Simulation summary

PET-OMat-S (machine-learned potential) predicts that CrCo2Ge in Fm-3m (-4.5% biaxial strain in the (110) plane) has a cell volume per atom of 11 Å³ per atom.
HSE gives D023 InPd3 (ε_[001] = +1.5%, uniaxial) a theoretical bandgap of 0.0 eV.
HSE predicts that Ca3Ta2O3Te4 in P63 has a cell volume per atom of 23 Å³ per atom.
HSE predicts that Cu2In3Au2 in C2/m has a formation energy from the elements of -0.1 eV per atom.
r2SCAN+D3(BJ) gives Mo2S8TaW in Cm ((100) in-plane biaxial strain of -3.6%, no out-of-plane cell relaxation) a near-Fermi-level density of states (DOS, window half-width ≈ 0.4 eV) of 0.276 states/eV per atom, an energy relative to the unstrained structure of 46.38 meV atom⁻¹ and an average in-plane stress (tensile positive) of -12.01 GPa.
GGA-PBEsol gives ordered Ag2Al0.5Ga0.5 in Pmc2_1 a near-Fermi-level density of states (DOS, window half-width ≈ 0.4 eV) of 0.227 states/eV per atom and a maximum zone-centre vibrational frequency of the computational cell of 278.3 cm-1.
WC predicts that CGa2V6 in I4/mmm (remark: doubtful: it includes the strain energy of another functional's geometry) has a formation energy from the elements of -0.3 eV per atom.
r²SCAN predicts that AgCu4In3 in P3m1 has a cell volume per atom of 17 Å³ per atom.
GGA-PBEsol gives Al2CoRu2 in R3m (remark: doubtful) a magnetic moment per atom of 0.2 Bohr magnetons per atom.
GGA-PBEsol gives H6NiPb in R-3m (-1.2% biaxial strain parallel to (10-10)) an energy relative to the unstrained structure of 0.806 meV atom⁻¹ and an average in-plane stress (tensile positive) of -1.126 GPa.
LDA predicts that CdZn3SSe3 in Cm (remark: doubtful: it includes the strain energy of another functional's geometry) has a formation energy from the elements of -0.6 eV per atom.
LDA predicts that NiAs-type beryllium telluride in P6_3/mmc (pressure: 5 GPa) has a near-Fermi-level density of states (DOS, window half-width ≈ 0.2 eV) of 0.161 states/eV per atom and a mean Fermi velocity ⟨v_F⟩ of 5.682 10⁵ m/s.
r²SCAN gives ordered Rb0.5Na0.5ScS2 in P-6m2 a theoretical bandgap of 2.1 eV.
r²SCAN predicts that Al4ZrTi2O12 in R-3 (+3% uniaxial strain along [11-20]) (remark: doubtful) has a hole eff. mass (directional harmonic avg.) of 1.340 m0.
HSE06+D3 predicts that boron monoselenide in R-3m has a theoretical direct band gap of 4.035 eV and a hole eff. mass (directional harmonic avg.) of 0.590 m0.
r²SCAN gives Sr2CuF6 in Cmce (-0.5% uniaxial strain along [100]) a unit cell dimension a of 16.35 Å, a cell length b of 5.732 Å, a lattice constant c of 5.728 Å, a density of 4.365 g cm⁻³, a nearest-neighbor distance averaged over all atoms of 2.147 Å and a shortest Cu–X distance (X in the first shell) of 1.892 Å. Measurements on Sr2CuF6 (Cmce) find a = 16.446, b = 5.708, c = 5.708 Å (diffraction, on the paper's own axes). Measurements on unstrained Sr2CuF6 (P-4b2) find a density of 4.36 g/cm³ (X-ray density, X-ray powder diffraction).
PBEsol+DMFT gives AlCTi2 MAX phase in P6_3/mmc ((10-10) in-plane biaxial strain of +4.5%, no out-of-plane cell relaxation) a maximum long-time d-shell magnetic moment in the paramagnetic phase of 0.069 Bohr magnetons, a highest instantaneous on-site magnetic moment of the d electrons of 1.553 Bohr magnetons and a quasiparticle mass renormalization of 1.114.
GGA-PBEsol gives KCuS in Cmcm a CBM effective mass of 0.14 m0.
HSE gives CdCsGdSe3 in Cmcm a largest local spin magnetic moment μ_spin of 7.007 Bohr magnetons.
r2SCAN+SOC predicts that Cu2La3Sn4 in C2/m (-2% biaxial strain parallel to (100)) has a near-Fermi-level density of states (DOS, window half-width ≈ 0.2 eV) of 0.429 states/eV per atom.
r²SCAN gives Ga2AlBP3Sb in P3m1 (+0.75% biaxial strain in the (0001) plane) a perpendicular strain ε_⊥ along the (0001) normal of -0.295 %.
SevenNet-0 (machine-learned potential) gives Cd2GeP4Pb in I-4 an isotropic shear modulus μ (Hill approximation) of 12.98 GPa, a Young's modulus (Voigt–Reuss–Hill average) of 35.74 GPa, an elastic stiffness coefficient c11 of 59.52 GPa, an elastic stiffness coefficient c12 of 42.04 GPa, an elastic stiffness coefficient c13 of 43.04 GPa and an elastic stiffness coefficient c33 of 61.08 GPa.
PBEsol+D3 predicts that NaO4Se in P-1 (remark: doubtful) has a hole eff. mass (directional harmonic avg.) of 8.486 m0.
LDA gives Sn5Ge2C3 in R3m a formation energy from the elements of 0.6 eV per atom.
GGA-PBEsol gives HfNTi2 in Cmmm a near-Fermi-level density of states (DOS, window half-width ≈ 0.2 eV) of 0.411 states/eV per atom, a mean Fermi velocity ⟨v_F⟩ of 3.739 10⁵ m/s, an isotropic shear modulus μ (Hill approximation) of 97.70 GPa, a Young's modulus (Voigt–Reuss–Hill average) of 242.8 GPa, an isotropic Poisson ratio (VRH) of 0.243 and a polycrystalline longitudinal elastic wave velocity v_l of 5.891 km s⁻¹.
GGA-PBEsol gives O12ReU3 in Im-3m (+2.25% biaxial strain parallel to (110)) (remark: doubtful) a near-Fermi-level density of states (DOS, window half-width ≈ 0.4 eV) of 0.938 states/eV per atom and a spin polarisation in the vicinity of the Fermi level of 10.28 %.
HSE06+D3(BJ) predicts that C12H12Cl4AuN2 in P-1 (pressure: 1 GPa) has a theoretical bandgap of 0.0 eV.
MN12-SX predicts that CaCdOS in P6_3mc (ε_[0001] = +0.5%, uniaxial) has a theoretical direct band gap of 2.682 eV.
GGA-PBEsol gives CdNi5 in Cmmm a near-Fermi-level density of states (DOS, window half-width ≈ 0.2 eV) of 1.458 states/eV per atom, a spin polarisation in the vicinity of the Fermi level of -67.82 %, a largest local spin magnetic moment μ_spin of 0.461 Bohr magnetons, a magneto-crystalline anisotropy energy per atom (positive values indicate an easy axis) of -0.014 meV atom⁻¹, a K_u of -0.188 MJ/m³ and an orbital contribution to the magnetic moment of the most magnetic element of 0.036 Bohr magnetons.
r²SCAN predicts that Au2MgS2Se2Si in C2 (remark: without LO-TO splitting) has an ω_max(Γ) of 489 cm-1.
SevenNet-0 (machine-learned potential) gives CuNaO3Zr in Cmcm (remark: without LO-TO splitting) an ω_max(Γ) of 703 cm-1.
GW (G0W0@PBE) gives AlAuW2 in I4/mmm a theoretical bandgap of 0.0 eV.